NaVS2 (space group No. 12), +4.5% biaxial strain in the (001) plane by PBEsol → cell volume per atom 17.9 Å³ per atom [expt.: unstrained NaVS2 (R3m): volume = 16.98 Å³/atom (diffraction)]
ZrSi5N8 (space group No. 166) by GFN1-xTB (tight binding) → elastic Debye temperature θD 915.6 K
Cr3AgN (space group No. 115) by r2SCAN → cell volume per atom 13.2 Å³ per atom
WReS4 (space group No. 164) by SCAN (remark: doubtful) → density of states within about 0.4 eV of the Fermi energy 0.413 states/eV per atom
GeSi2 (space group C2/m), -1.5% uniaxial strain along [100] by Tersoff (force field) → E(ε) − E(0) 2.074 meV atom⁻¹, tension-positive uniaxial stress -2.115 GPa
B20 manganese silicide, -1% biaxial strain in the (001) plane by revTPSS → density of states within about 0.2 eV of the Fermi energy 0.515 states/eV per atom, spin polarisation near the Fermi level -71.86 %, largest local spin magnetic moment μ_spin 1.055 μB [expt.: unstrained MnSi (cubic B20, P213): ordered moment = 0.4 μB (for Mn, helimagnetic ordered state)]
wurtzite aluminium antimonide, -0.5% biaxial strain in the (11-20) plane by PBEsol (remark: doubtful) → low-frequency dielectric constant 12.9 [expt.: unstrained AlSb (F-43m): static permittivity = 12.04]
KLiSe2 (space group P63/mmc) by PBEsol (remark: without LO-TO splitting) → maximum zone-center phonon frequency (no LO-TO splitting) 286 cm⁻¹
BaSnHf2O6 (space group No. 38), +1% uniaxial strain along [100] by MACE-MPA-0+D3(BJ) (machine-learned potential) → cell volume per atom 14.6 Å³ per atom
copper(I) gallium oxide (space group No. 156), on the lattice of CuAlO2 by PBEsol (remark: doubtful) → density of states within about 0.2 eV of the Fermi energy 0.314 states/eV per atom
1T-HfSe2 (space group P-3m1) by LDA → B0 40 GPa
TiMoS5 (space group No. 31), at 4 GPa by PBEsol → calculated VBM–CBM gap 0.00 eV
Sc2O2Te (space group No. 139), -1% uniaxial strain along [001] by PBE → unit-cell edge length a 3.733 Å, c-axis lattice parameter 11.71 Å, density 5.077 g/cm3, ⟨dNN⟩ 2.340 Å, minimum first-shell distance around Sc 2.103 Å, largest Sc–ligand distance in the first coordination shell 2.103 Å
NbZrGe2O8 (space group No. 119) by r²SCAN+rVV10 → calculated VBM–CBM gap 0.00 eV
4H-zinc(II) sulfide by PW91 → electron band mass 0.16 m_0 [expt.: ZnS (F-43m): electron mass = 0.2 m_e (infrared cyclotron resonance in pulsed fields)]
WSiC2 (space group No. 8), -2.4% biaxial strain in the (001) plane, other dimensions held by r2SCAN → ⟨dNN⟩ 1.879 Å, minimum first-shell distance around Si 1.812 Å, largest Si–ligand distance in the first coordination shell 1.913 Å
MnBi2Te4 (space group No. 166) by LDA (remark: not the ground state) → largest local spin magnetic moment μ_spin 4.588 μB [expt.: ordered moment = 4.04 μB (for Mn, 10 K, neutron powder diffraction)]
WMoTe4, ultrathin sheet, -1.5% uniaxial strain in its plane, at right angles to a shortest lattice vector by PBEsol → unit-cell edge length a 3.505 Å, lattice parameter b 5.961 Å, ⟨dNN⟩ 2.698 Å, distance between the outermost atomic planes 3.631 Å, minimum first-shell distance around W 2.699 Å, largest W–ligand distance in the first coordination shell 2.711 Å
manganese monotelluride (space group No. 119), at 3 GPa by RPBE → magnetic moment 0.00 μ_B/atom
MgS (space group P63mc), -0.5% uniaxial strain along [1-100] by PBE → calculated minimum direct band gap 3.395 eV
InGa2Bi3 (space group No. 156) by PBE+D3(BJ) → calculated VBM–CBM gap 0.00 eV
Al4PSb3 (space group No. 25), +2% biaxial strain in the (001) plane, other dimensions held by r2SCAN → calculated VBM–CBM gap 0.95 eV
In2AlP2Sb (space group No. 44) by PBE0@PBE → calculated VBM–CBM gap 1.60 eV
Pd2Cu3 (space group P4/mmm) by PET-OMat-S (machine-learned potential) → cell volume per atom 13.3 Å³ per atom